Q: What does GGA-PBE give for LiB2H6 (space group P2)?
A: The volume is 10 Å³ per atom.

Q: What does r²SCAN give for Cs2Rh3Tl2Pb5 (space group P-62m)?
A: The volume is 29 Å³ per atom.

Q: What does HSE06 give for strontium metatantalate (space group P4/mmm, #123)?
A: The ΔH_f is -3.1 eV per atom.

In the lab, LiBF4 (P3121) shows a volume of 12.67 Å³/atom (200 K, diffraction).
Q: What does r2SCAN0 give for lithium borofluoride (space group I-4, #82)?
A: The volume is 15 Å³ per atom.

As measured, ScPt3 (Pm-3m) has a volume of 15.45 Å³/atom (diffraction) and a formation enthalpy of -380 kJ/mol.
Task: estimate the LDA result for L12 ScPt3 (space group Pm-3m) (compare: mixture).
Answer: V_LDA 15.08 Å³ per atom and formation energy in the local density approximation -1.102 eV per atom

Q: What does r2SCAN+U give for TiVCl6 (space group R-3)?
A: The ΔH_f is -1.6 eV per atom.

Q: What does r²SCAN give for D022-ScAl3 (space group I4/mmm)?
A: The total magnetic moment per atom is 0.0 μB per atom.

Task: estimate the r²SCAN result for KAuF2 (space group I41/amd).
Answer: total magnetic moment per atom 0.0 μB per atom